1. monoclinic AuPS4 (space group C2/c, no. 15): r²SCAN+rVV10 atomic volume 25.6 Å³ per atom; vs observed: AuPS4 (P-1): volume 26.50 Å³/atom (diffraction)
2. tetragonal CrAsO4 (space group I41md, no. 109), gap: HSE06, wavelength: 589, thickness: 500: an independent-particle absorption spectrum (r²SCAN, shifted to HSE06's gap) theoretical absorption onset relative to the band gap 1.08 eV, difference in optical absorption threshold between polarizations 0.12 eV, α at λ = 589 nm 0.00 per μm, theoretical maximum solar cell efficiency for a film 500 nm thick 2.5 %, optical constant n at 589 nm 2.19, optical birefringence at 589 nm 0.177
3. tetragonal MnRhAs (space group P4/nmm, no. 129): PBE magnetization M 1.10 μB per atom
4. orthorhombic NiRhP (space group Pnma, no. 62): r2SCAN crystallographic density D_x 9.04 g cm⁻³, energy relative to competing phases 37 meV/atom, atomisation energy per atom 5.16 eV/atom, total DOS at the Fermi energy 0.25 per eV per atom
5. orthorhombic FeCoSi (space group Imm2, no. 44): r2SCAN crystallographic density D_x 7.41 g cm⁻³, energy relative to competing phases 32 meV/atom, atomisation energy per atom 5.04 eV/atom, total DOS at the Fermi energy 0.24 per eV per atom
6. tetragonal EuZn2Ge2 (space group I4/mmm, no. 139): r2SCAN largest atom-resolved magnetic moment 6.86 Bohr magnetons, net magnetization 0.83 T, absolute DOS spin polarization at E_F 47 %, E(lowest non-FM order) − E(FM) 6 meV per magnetic atom; vs observed: saturation moment per atom 1.32 μB (powder, in a saturating field, 2 K, magnetization at 5.5 T)
7. SrSnSiO5 (space group C2/c): r2SCAN atomic volume 12.9 Å³ per atom
8. Tl2ZnSiSe4 (space group I-42m): r²SCAN+rVV10 magnetization M 0.00 μB per atom